Computed values

* AuIn3 (C2/m), (001) biaxial strain, ε = -0.75%: PW91 volume 25.3 Å³ per atom
* AlB3N3Sb (Pmm2): PBE+D3(BJ) formation energy 0.04 eV per atom
* ordered Ge0.75Sn0.25 (C2/m): r²SCAN lowest optical phonon at the zone centre (negative if imaginary) 65.13 cm⁻¹
* lanthanum aluminium oxide (P6_3/mmc): PET-OMat-S (machine-learned potential) volume 13.7 Å³ per atom; vs measured: LaAlO3 (Pm-3m): volume = 11.11 Å³/atom (diffraction)